Simulation summary

We ran GGA-PBEsol on CN$_3$Ti$_4$(010) (space group C2/m) (slab thickness = 4.5 Å) and found that its vacuum work function is 3.59 eV. We ran GGA-PBEsol on Hf2CN (space group R-3m) and found that its volume per atom is 11.8 Å3/atom. When a chromium substitutional on vanadium in vanadium(II) oxide (space group R$\bar{3}$m) (on 1 of 16 sublattice sites) is calculated with GGA-PBE, the a is 3.201 angstrom, the cell parameter along the c axis is 6.566 angstrom, the average bond length at the dopant site (6 nearest neighbors) is 2.182 angstrom and the relative variation of the volume per atom is 0.472 %. When In5As2Sb3 (space group R3m) is calculated with r2SCAN meta-GGA, the enthalpy of formation is -0.28 eV/atom. When rutile vanadium(IV) oxide is calculated with GGA-PBE, the density of states N(E) averaged over approximately E$_F$ ± 0.4 eV is 0.544 states/eV per atom, the spin polarization ratio near the Fermi energy is 85.46 % and the largest local magnetic moment (spin contribution) is 1.050 Bohr magnetons. We ran rev-vdW-DF2 on K4ZnP2 (space group R-3m) and found that its volume per atom is 34.2 Å3/atom. When it is measured, the volume is 34.53 Å³/atom (diffraction). We ran GGA-PBEsol on a phosphorus substitutional on nitrogen (site 2 of 2) in delta-molybdenum mononitride (space group P6$_3$mc) (on 1 of 16 sublattice sites) and found that its a is 5.740 angstrom, its cell parameter along the c axis is 5.682 angstrom, its average bond length at the dopant site (6 nearest neighbors) is 2.333 angstrom and its relative variation of the volume per atom is 2.942 %. We ran PBE+D3(BJ) on an ultrathin sheet of GaSeTeTl (space group R3m) (layer number N = 1) and found that its average nearest-neighbor distance ⟨d$_{NN}$⟩ is 2.670 angstrom, its distance between the outermost atomic planes is 5.264 angstrom and its a is 4.096 angstrom. We ran GGA-PBE on NbNi$_3$ (space group Pmmn) and found that its density of states N(E) averaged over approximately E$_F$ ± 0.2 eV is 0.673 states/eV per atom. When a neutral B interstitial in TiSi (space group Cmmm) (32-atom cell) is calculated with GGA-PBEsol, the max. displacement of host atoms is 0.802 angstrom. When Cd7Ag (space group Fm-3m) is calculated with SCAN (remark: doubtful: it includes the strain energy of another functional's geometry), the enthalpy of mixing ΔH$_{mix}$ with respect to pure Fm$\bar{3}$m cadmium and Fm$\bar{3}$m silver is -12.37 meV/atom. We ran HSE06 hybrid DFT on CsCl-type rubidium iodide(110) (space group Pm$\bar{3}$m) (slab thickness = 12.3 Å) and found that its calculated band gap is 4.19 eV. As measured, bulk RbI (Fm-3m) has a band gap of 6.24 eV (from Wannier series limit, n=1 and 2 lines, optical exciton series). We ran GGA-PBEsol on FeB-type zirconium monosilicide(100) (slab thickness = 3.5 Å) and found that its vacuum work function is 3.11 eV. We ran HSE06@PBE on yttrium orthotantalate (space group I$\bar{4}$m2) and found that its calculated band gap is 4.44 eV. Measurements on YTaO4 (phase not stated) find an optical gap of 5.0 eV (luminescence excitation spectrum). We ran GGA-PBE on CdCu$_2$Sn(11$\bar{2}$0) (space group P$\bar{6}$m2) (slab thickness = 8.4 Å) and found that its average nearest-neighbor distance ⟨d$_{NN}$⟩ is 2.585 angstrom, its film thickness measured between the outermost atomic centers is 6.319 angstrom and its separation of the closest pair of atoms is 2.487 angstrom. When a tin substitutional on silicon in 1H-AlCaSi (on 1 of 8 sublattice sites) is calculated with GGA-PBE, the substitution energy E$_{sub}$ is 0.35 eV. When the (010) surface of SnSiO4 (space group Cmmm) (13.0 Å film) is calculated with GGA-PBE, the EA is 5.86 eV. When InGaPAs (space group I212121) is calculated with GGA-PBE, the a is 5.859 angstrom, the cell length b is 5.862 angstrom and the cell parameter along the c axis is 11.61 angstrom. When the (010) surface of Si4CGe3 (space group Cm) (3.7 Å film) is calculated with DFT-LDA, the EA is 4.50 eV. We ran GGA-PBEsol on rock-salt rubidium bromide(001) (slab thickness = 6.8 Å) and found that its calculated band gap is 4.34 eV. Experimentally, bulk RbBr (rocksalt, Fm-3m) has a band gap of 7.4 eV. We ran PET-OMat-S (machine-learned potential) on ordered Hf$_{0.5}$TiZr$_{1.5}$N$_2$ (space group Cm) and found that its highest zone-center phonon frequency of the computed cell is 552.9 1/cm and its ΔH$_{mix}$ relative to Hf$_3$Zr$_3$N$_4$ (Cm) and Ti$_3$Zr$_3$N$_4$ (Cm) is 14.68 meV/atom. We ran PBE+D3(BJ) on fluorite-type AuGa$_2$(111) (slab thickness = 10.7 Å) (remark: doubtful: it includes the strain energy of another functional's geometry) and found that its surface energy is 0.99 J/m². We ran HSEsol on ordered HgSe$_{0.5}$Te$_{0.5}$(11$\bar{2}$0) (space group R3m) (slab thickness = 6.7 Å) and found that its calculated smallest valence-to-conduction band gap at the same k-point is 1.327 eV. When In4B2As3P3 (space group P1) is calculated with r2SCAN meta-GGA (remark: doubtful: it includes the strain energy of another functional's geometry), the enthalpy of formation is -0.16 eV/atom.